{"formula": "CH4N2Te", "sg": "No. 18", "xc": "HSE12s+SOC", "computed minimum direct band gap [eV]": 2.738}
{"formula": "seifertite (O2Si)", "sg": "No. 60", "observed": "O2Si (P42/mnm): optical gap = 8.75 eV (single crystal, 290 K, optical absorption threshold)", "xc": "DD-RSH-CAM", "computed minimum direct band gap [eV]": 10.07}
{"formula": "Ca3F2Sn", "sg": "No. 63", "case": "at 1.5 GPa", "xc": "HSE06", "computed minimum direct band gap [eV]": 1.528}
{"formula": "rhombohedral GaLaO3", "observed": "GaLaO3 (Pnma): band gap = 4.4 eV", "xc": "r2SCANh", "computed minimum direct band gap [eV]": 5.490}
{"formula": "CdMg3Se3Te3Zn2", "sg": "No. 8", "xc": "optB88-vdW", "computed minimum direct band gap [eV]": 1.390}
{"formula": "AgCu3Si2Te8Zn2", "sg": "No. 5", "case": "+1% biaxial strain in the (010) plane, other dimensions held", "xc": "r2SCAN", "computed minimum direct band gap [eV]": 0.426}
{"formula": "O6Sn2Te", "sg": "No. 162", "xc": "r2SCAN+D3(BJ)", "computed minimum direct band gap [eV]": 2.370}
{"formula": "Sr2SiS4", "sg": "P21/m", "observed": "band gap = 4.35 eV (monoclinic P21/m, powder, diffuse reflectance)", "xc": "HSE06", "computed minimum direct band gap [eV]": 4.169}